Computed values

compound & space group & theory & longitudinal wave velocity v_l [km s⁻¹] & shear wave velocity [km s⁻¹] & Debye temperature [K] & expt. \\
\hline
B6P & R-3m & revPBE+D3 & 13.3 & 8.62 & 1379 & Debye temperature = 1160 K (boron carbide type, from elastic constants, sound velocities) \\
Ir3Ge7-type Mo₃Sb₇ & - & DFT (r2SCAN) & 4.73 & 2.57 & 303 & Debye temperature = 283 K (polycrystal, calorimetric, relaxation calorimetry) \\